compound & symmetry & theory & remark & volume [Å³/atom] & observed \\
\hline
In$_{2}$Ga$_{2}$B$_{2}$AsSb$_{5}$ & Pmm2 & PET-OMAD-S (machine-learned potential) & - & 25.2 & - \\
Ti4Rh2Pt2CuAg3Al4 & I-42m & r²SCAN & - & 15.1 & - \\
AlGa$_{3}$Ca & I4mm & r²SCAN & - & 20.2 & - \\
Ni$_{2}$Hf$_{3}$Ge$_{4}$ & C2/m & r2SCAN+rVV10 & - & 15.9 & - \\
NiIr$_{8}$ & Immm & r²SCAN & - & 13.9 & - \\
Ti2Cu3 & I4/mmm & EAM (force field) & - & 14.2 & volume 13.77 Å³/atom (diffraction) \\
Ag3Au5Ga6 & Amm2 & MACE-MPA-0 (machine-learned potential) & doubtful: it relaxed to a cell whose proportions differ from the given one's by over 8% & 18.2 & - \\
Ru$_{6}$Nb$_{2}$B & Fm$\bar{3}$m & r2SCAN+D3(BJ)-ATM & - & 13.6 & - \\
scheelite-type TcCsO$_{4}$ & I4$_{1}$/a & SevenNet-l3i5 (machine-learned potential) & - & 22.7 & - \\
Ni$_{4}$CuTi & R3m & EAM (force field) & - & 12.4 & - \\
Ga$_{4}$In$_{6}$As$_{5}$P$_{3}$Sb$_{2}$ & Cm & GGA-PBEsol & - & 26.3 & - \\
Ti3Ni4Ge2Si2 & Immm & GGA-PBEsol & - & 13.0 & - \\
PtGe2 & Fm-3m & r2SCAN+SOC & - & 18.1 & PtGe2 (Pnnm): volume 17.39 Å³/atom (diffraction) \\
TiHf$_{3}$O$_{8}$ & Immm & GGA-PBEsol & - & 11.9 & - \\
AuAgY$_{3}$La & I4/mmm & r²SCAN & - & 27.6 & - \\
RuFe$_{3}$P$_{4}$ & C2 & HSE & - & 11.7 & - \\